DFT results

At the r²SCAN level, the point defect Ga_Ge in tetragonal Hf2Ge in I4/mcm, No. 140 (on 1 of 8 sublattice sites) shows a lattice constant a of 6.617 Å, a lattice constant c of 5.273 Å, a mean distance from the doped site to its 10 nearest neighbours of 2.787 Å and a change in volume per atom of 0.265 %.
According to PBEsol, triclinic K3Ag3Os3I2Cl16 in P1, No. 1 (middle dopant–dopant configuration) has a lattice constant a of 9.210 Å, a lattice constant b of 9.523 Å, a lattice constant c of 9.380 Å and a shortest distance between the two I atoms of 3.939 Å.
According to r²SCAN, the point defect Cr_V in monoclinic Nb2V2C3 in C2/m, No. 12 (dopant: Cr, 10%) has a lattice constant a of 10.38 Å, a lattice constant b of 3.071 Å, a lattice constant c of 5.213 Å, a mean distance from the doped site to its 4 nearest neighbours of 1.986 Å and a change in volume per atom of -0.336 %.
At the r²SCAN level, orthorhombic Cd2Zn2S3Se in Fmm2, No. 42 shows a lattice constant a of 7.980 Å, a lattice constant b of 8.036 Å and a lattice constant c of 11.53 Å.
At the r²SCAN level, B substituting for C (site 3 of 3) in TaNbW2C3 in R3m (1 in 12) shows a lattice constant a of 3.091 Å, a lattice constant c of 30.11 Å, a mean distance from the doped site to its 6 nearest neighbours of 2.232 Å and a change in volume per atom of 0.533 %.
At the r²SCAN level, AlB2-type YB2 shows a lattice constant a of 3.300 Å and a lattice constant c of 3.865 Å. In the lab, YB2 (P6/mmm) shows a = 3.304, c = 3.846 Å (AlB2 type).
At the r²SCAN level, the point defect F_N in rock-salt InN (on 1 of 16 sublattice sites) shows a lattice constant a of 4.712 Å, a mean distance from the doped site to its 6 nearest neighbours of 2.469 Å and a change in volume per atom of 3.267 %.
According to PBEsol, orthorhombic YMn2PN in Cmcm, No. 63 has a lattice constant a of 3.571 Å, a lattice constant b of 10.31 Å and a lattice constant c of 6.665 Å.
According to r²SCAN, the point defect Pb_Ti (site 1 of 4) in rhombohedral Ti4VC2N3 in R3m, No. 160 (on 1 of 16 sublattice sites) has a lattice constant a of 3.023 Å, a lattice constant c of 37.23 Å, a mean distance from the doped site to its 6 nearest neighbours of 2.292 Å and a change in volume per atom of 3.203 %.
At the r²SCAN level, orthorhombic La2Ir3ZnGe4 in C222, No. 21 shows a lattice constant a of 6.124 Å, a lattice constant b of 6.125 Å and a lattice constant c of 10.14 Å.
According to r²SCAN, the point defect Ni_Pt in hexagonal Pt2B in P6_3/mmc, No. 194 (on 1 of 16 sublattice sites) has a lattice constant a of 2.913 Å, a lattice constant c of 10.28 Å, a mean distance from the doped site to its 3 nearest neighbours of 2.077 Å and a change in volume per atom of -1.550 %.
At the r²SCAN level, monoclinic V3W6Cr2 in C2/m, No. 12 shows a lattice constant a of 27.46 Å, a lattice constant b of 4.311 Å, a lattice constant c of 2.684 Å, a density of 14.24 g/cm³, a mean distance to the nearest neighbour of 2.574 Å and a β of the conventional cell of 93.71 °.
According to PBEsol, a free-standing 2D crystal of Ga4TeSeS2 has a lattice constant a of 3.754 Å, a lattice constant b of 6.458 Å and a height between the outermost atoms of 5.038 Å.
At the r²SCAN level, trigonal ordered Mg0.25Cd0.75S in P3m1, No. 156 shows a lattice constant a of 4.130 Å and a lattice constant c of 13.40 Å.
According to r²SCAN, the point defect Te_I in cubic ordered NaBr0.25I0.75 in Pm-3m, No. 221 (on 1 of 12 sublattice sites) has a lattice constant a of 6.345 Å, a mean distance from the doped site to its 6 nearest neighbours of 3.197 Å and a change in volume per atom of 0.259 %.
According to PBEsol, the point defect Au_Ir (next to 9 Ir and 3 Ni) in trigonal Ir3Co5Ni2 in P3m1, No. 156 (dopant: Au, 11.1%) has a lattice constant a of 2.601 Å, a lattice constant c of 20.35 Å, a mean distance from the doped site to its 12 nearest neighbours of 2.681 Å and a change in volume per atom of 0.783 %.
According to PBEsol, Fe3Sn in P63/mmc has a lattice constant a of 5.351 Å and a lattice constant c of 4.255 Å. In experiments on it, a = 5.462, c = 4.354 Å (powder X-ray diffraction).
At the r²SCAN level, the point defect Ge_Sb in orthorhombic Mg2InSbN4 in Pmn2_1, No. 31 (on 1 of 4 sublattice sites) shows a lattice constant a of 6.772 Å, a lattice constant b of 5.939 Å, a lattice constant c of 5.457 Å, a mean distance from the doped site to its 4 nearest neighbours of 1.875 Å and a change in volume per atom of -1.469 %.
At the PBEsol level, the point defect Ni_Ir in hexagonal Ru2IrCo in P-6m2, No. 187 (dopant: Ni, 12.5%) shows a lattice constant a of 2.662 Å, a lattice constant c of 16.59 Å, a mean distance from the doped site to its 12 nearest neighbours of 2.648 Å and a change in volume per atom of -0.885 %.
At the PBEsol level, the point defect Ti_Lu (8-fold site) in hexagonal Lu5Sn3 in P6_3/mcm, No. 193 (dopant: Ti, 10%) shows a lattice constant a of 8.591 Å, a lattice constant c of 6.145 Å, a mean distance from the doped site to its 8 nearest neighbours of 3.002 Å and a change in volume per atom of -3.243 %.
According to HSE06, InI2 in Pnna has a lattice constant a of 8.590 Å, a lattice constant b of 11.34 Å, a lattice constant c of 11.57 Å, a density of 4.343 g/cm³, a mean distance to the nearest neighbour of 2.867 Å and a shortest distance between two atoms of 2.736 Å. As measured, InI2 (Pnna) has a = 8.425, b = 10.969, c = 11.162 Å (diffraction, on the paper's own axes) and a density of 4.71 g/cm³ (298 K).
According to r²SCAN, antifluorite Mg2Ge in Fm-3m has a lattice constant a of 6.367 Å, a density of 3.120 g/cm³, a mean distance to the nearest neighbour of 2.757 Å and a shortest distance between two atoms of 2.757 Å. As measured, it has a = 6.38 Å (antifluorite, 298 K) and a density of 3.09 g/cm³ (cubic).
According to r²SCAN, hexagonal SrAu2Ga in P6_3/mmc, No. 194 has a lattice constant a of 4.524 Å and a lattice constant c of 10.63 Å.
According to r²SCAN, C15 NbCr2 has a lattice constant a of 6.898 Å. When it is measured, a = 6.991 Å (polycrystal, powder X-ray diffraction).
At the r²SCAN level, YNi2Zn4 in P42/mnm shows a lattice constant a of 7.189 Å, a lattice constant c of 4.050 Å, a density of 7.423 g/cm³, a mean distance to the nearest neighbour of 2.501 Å and a shortest distance between two atoms of 2.447 Å.
According to r²SCAN, the point defect Zn_Sn in Cu3Au-type Pd3Sn (on 1 of 8 sublattice sites) has a lattice constant a of 3.987 Å, a mean distance from the doped site to its 12 nearest neighbours of 2.792 Å and a change in volume per atom of -1.126 %.
According to r²SCAN, tetragonal CeCoGe3 in I4mm, No. 107 has a lattice constant a of 4.287 Å and a lattice constant c of 9.693 Å. In experiments on it, a = 4.319 Å (BaNiSn3 type).
According to HSE06, Sr3Al2As4 in C2/c has a lattice constant a of 13.55 Å, a lattice constant b of 10.48 Å and a lattice constant c of 6.845 Å.
At the r²SCAN level, trigonal Pd2Si in P31m, No. 157 shows a lattice constant a of 6.460 Å and a lattice constant c of 3.516 Å.
According to r²SCAN, W substituting for Ti (site 5 of 5) in Hf2ZrTi5N8 in R3m (6.67% W) has a lattice constant a of 3.088 Å, a lattice constant c of 60.24 Å, a mean distance from the doped site to its 6 nearest neighbours of 2.187 Å and a change in volume per atom of 0.102 %.
According to r²SCAN, tetragonal CoNi2Si3 in P4/mmm, No. 123 has a lattice constant a of 2.783 Å, a lattice constant c of 8.272 Å, a density of 6.752 g/cm³, a mean distance to the nearest neighbour of 2.390 Å and a mean distance from Co to its 8 nearest neighbours of 2.375 Å.
At the r²SCAN level, hexagonal Y6PtIn2 in P-62m, No. 189 shows a lattice constant a of 8.674 Å and a lattice constant c of 3.902 Å.